Crystal, Space group, Functional, Incompressibility [GPa], experiment
rhombohedral AlCOSc, "R-3m, #166", r2SCAN+rVV10, 188, -
Ca16Cr15O42(SO6), P-1, r2SCAN+U, 188, -
rhombohedral Ca₂Mn₃O₈, "R-3m, #166", r²SCAN, 145, "Ca2Mn3O8 (monoclinic layered, C2/m): bulk modulus = 130 GPa (120 K, high-pressure neutron powder diffraction)"
hexagonal AsCo₂Te₂, "P6₃/mmc, #194", GGA-PBEsol, 74, -
orthorhombic MgN₂Ti, "Pnma, #62", r²SCAN, 174, -
rhombohedral La₂SbSn, "R-3m, #166", r²SCAN, 50, -
double perovskite InO₆Sr₂Ta, -, r²SCAN, 161, -
trigonal CoCuSn₂Zr₂, "P3m1, #156", r2SCAN+rVV10, 120, -
triclinic CLa₈O₂₆Si₅Sr₂, "P1, #1", r²SCAN, 123, -
hexagonal DyGaZn, "P6₃/mmc, #194", r²SCAN, 82, -
tetradymite (Bi₁₄S₈Te₁₃), -, r2SCAN+rVV10, 30, -
cubic Ga₄Mn, "Im-3m, #229", r2SCAN+rVV10, 93, -